We ran SevenNet-l3i5 (machine-learned potential) on Ba₂ZrBiO₆ [P2₁/c, monoclinic] (remark: doubtful) and found that its modulus of rigidity (Hill average) is 56.19 GPa, its Young's modulus E in the Hill approximation is 147.2 GPa, its polycrystalline Poisson's ratio ν (Hill average) is 0.310, its longitudinal acoustic velocity (polycrystalline average) is 5.456 km s⁻¹, its shear sound speed (polycrystalline) is 2.865 km s⁻¹ and its elastic Debye temperature θ_D is 376.4 K.
We ran DFT (r2SCAN) on Mn₃Co₂PtNi₂ [Fmm2, orthorhombic] (-2.4% biaxial strain in the (001) plane) (remark: doubtful: it relaxed to a cell whose proportions differ from the given one's by over 8%) and found that its electronic DOS in a window of about ±0.4 eV centered on the Fermi energy is 0.633 states/eV per atom, its maximum site-projected spin moment is 3.754 μ_B, its strain-induced change in total energy is 12.16 meV per atom and its mean biaxial stress (tension positive) is -6.852 GPa.
We ran hybrid DFT (HSE06) on Ru₂CuAl₃ [P4/mmm, tetragonal] (remark: doubtful: it includes the strain energy of another functional's geometry) and found that its ΔE_f is -0.75 eV atom⁻¹.
We ran DFT (r2SCAN) on ordered Cd₀.₅Hg₀.₅Se [P3m1, trigonal] and found that its volume is 29.3 Å3/atom.
When Zr₂Ti₃Ge₄ [P2₁/c, monoclinic] is calculated with DFT (r2SCAN), the lattice parameter along the a axis is 6.949 Å, the length of lattice vector b is 6.934 Å, the unit-cell edge length c is 6.778 Å, the volumetric mass density is 6.665 g/cm3, the avg. NN distance r_NN is 2.599 Å and the lattice parameter β (conventional cell) is 109.8 deg.
We ran PET-OMat-S (machine-learned potential) on NbV₂Sn₆ [C222, orthorhombic] and found that its volume is 20.3 Å3/atom.
We ran WC+SOC on Sc3AsSeS [Imm2] and found that its electronic DOS in a window of about ±0.2 eV centered on the Fermi energy is 0.470 states/eV per atom.
When Mn₃Fe₂Co₂ [R3m, rhombohedral] is calculated with MEAM (force field), the volume is 11.7 Å3/atom.
We ran rev-vdW-DF2 on ZrTeHI [R3m] and found that its lowest optical phonon frequency at Γ (imaginary shown as negative) is 91.18 cm^-1.
We ran DFT (PBEsol) on ordered Si₀.₅Ge₀.₁Sn₀.₄ [R3m, rhombohedral] (+0.5% biaxial strain in the (10-10) plane) and found that its electronic DOS in a window of about ±0.2 eV centered on the Fermi energy is 0.027 states/eV per atom, its strain-induced change in total energy is 0.484 meV per atom and its mean biaxial stress (tension positive) is 0.654 GPa.
When Zr₄PtCu [I422, tetragonal] is calculated with MACE-MPA-0 (machine-learned potential), the elastic constant C44 is 29.17 GPa, the polycrystalline Poisson's ratio ν (Hill average) is 0.413, the longitudinal acoustic velocity (polycrystalline average) is 4.165 km s⁻¹, the shear sound speed (polycrystalline) is 1.604 km s⁻¹ and the elastic Debye temperature θ_D is 199.3 K.
We ran DFT (r2SCAN) on PtIrCu₂Al₂ [Fmm2, orthorhombic] and found that its volume is 14.4 Å3/atom.
We ran WC on Ti2TaW6 [C2/m] (remark: doubtful: it includes the strain energy of another functional's geometry) and found that its ΔE_f is -0.08 eV atom⁻¹.
We ran rev-vdW-DF2 on GeSSe [P6₃mc, hexagonal] and found that its lowest optical phonon frequency at Γ (imaginary shown as negative) is 31.48 cm^-1.
When tetragonal Mo₂B (-0.5% biaxial strain in the (001) plane) is calculated with DFT (LDA), the electronic DOS in a window of about ±0.2 eV centered on the Fermi energy is 0.702 states/eV per atom.
Experiment gives MgGeO3 (Pbca) an optical gap of 5.68 eV (polycrystal, 295 K, diffuse reflectance). When MgGeO3 [P4mm] is calculated with GW (G0W0@PBE), the calculated band-gap energy is 3.69 eV.